| Crystal | Symmetry | System | Functional | Result | measured |
|---|---|---|---|---|---|
| BaCa2O3 | P-3m1 | - | DFT (r2SCAN) | cell volume per atom 16.0 Å³/atom | - |
| CaMg3S4 | R-3m | - | hybrid DFT (HSE06) | calculated direct band gap 4.53 eV | - |
| Ca5Au2Tl4 | Pbam | (100) surface | DFT (r2SCAN) | electron work function 3.19 eV | - |
| PtLa2 | Pnnm, orthorhombic | - | DFT (r2SCAN) | density 7.62 g/cm3; ΔE vs. competing phases 96 meV per atom; cohesive energy Ec 5.33 eV per atom; DOS at the Fermi level 0.93 per eV per atom | - |
| Zr9Ta3Pd32Al14 | Cmm2 | - | DFT (r2SCAN) | modulus of rigidity 65 GPa; elastic modulus 174 GPa | - |
| HfCuLuS4 | P4122, tetragonal | - | hybrid DFT (HSE06) | calculated bandgap 1.09 eV | - |
| Ba2Sc3Sn2O2 | I4/mmm | - | DFT (r2SCAN) | density 5.29 g/cm3; ΔE vs. competing phases 213 meV per atom; cohesive energy Ec 4.85 eV per atom; DOS at the Fermi level 0.44 per eV per atom | - |
| Rh5La6 | P-31m, trigonal | (11-20) surface | DFT (r2SCAN) | electron work function 2.20 eV | - |
| Si39BC39As | P1, triclinic | - | DFT (r2SCAN) | modulus of rigidity 199 GPa; elastic modulus 461 GPa | - |
| Wadsley–Roth VNb9O25 | - | (101) surface | DFT (r2SCAN) | E_surf 0.88 J/m2 | - |
| clinoenstatite-type magnesium metagermanate | - | (22-1) surface | DFT (r2SCAN) | E_surf 1.17 J/m2 | - |
| AlCo4Y | Cccm, orthorhombic | - | DFT (r2SCAN) | net magnetic moment μ 1.05 Bohr magnetons per atom | AlCo4Y (alloy, P6/mmm): saturation moment per atom 0.7 μB (4 K, magnetisation to 9 T) |
| Zn2Pd2Hf | I4/mmm, tetragonal | - | DFT (PBEsol) | cell volume per atom 15.5 Å³/atom | - |
| V2O5·3H2O | C2 | (001) surface | HSE06, as a correction to r2SCAN+rVV10 | ionization energy (HSE06) 10.32 eV | - |
| VO(NO3)3 | P21/c | (11-1) surface | r2SCAN+rVV10 | E_surf 0.13 J/m2 | - |
| Nb3Zr2Hf3N8 | Im-3m, cubic | - | DFT (r2SCAN) | net magnetic moment μ 0.00 Bohr magnetons per atom | - |
| Al3IrOs | Cmcm, orthorhombic | - | revTPSS | calculated bandgap 0.00 eV | - |
| Mo4ThGe2 | Pnnm, orthorhombic | - | DFT (r2SCAN) | density 9.95 g/cm3; ΔE vs. competing phases 96 meV per atom; cohesive energy Ec 5.43 eV per atom; DOS at the Fermi level 0.63 per eV per atom | - |
| La2SiON2Cl2 | I-4 | - | DFT (r2SCAN) | density 4.67 g/cm3; ΔE vs. competing phases 44 meV per atom; cohesive energy Ec 5.91 eV per atom | - |
| ThCr2Si2-type Co2SrSi2 | - | (001) surface, ISPIN = 1 | DFT (r2SCAN) | E_surf 1.16 J/m2 | - |
| NiFeGe | F-43m, cubic | - | DFT (r2SCAN) | net magnetic moment μ 1.31 Bohr magnetons per atom | - |
| Ga2MgCuSi3BN8 | Pc, monoclinic | - | hybrid DFT (HSE06) | calculated direct band gap 3.77 eV; calculated Eg^SOC 3.60 eV; density 4.64 g/cm3; ΔE vs. competing phases 117 meV per atom | - |
| silver indium telluride (AgInTe2) | Pna21, orthorhombic | - | hybrid DFT (HSE06) | calculated bandgap 1.06 eV | AgInTe2 (chalcopyrite, I-42d): band gap 0.96 eV |
| Ba3Si4 | Cmcm, orthorhombic | - | DFT (r2SCAN) | modulus of rigidity 19 GPa; elastic modulus 49 GPa | - |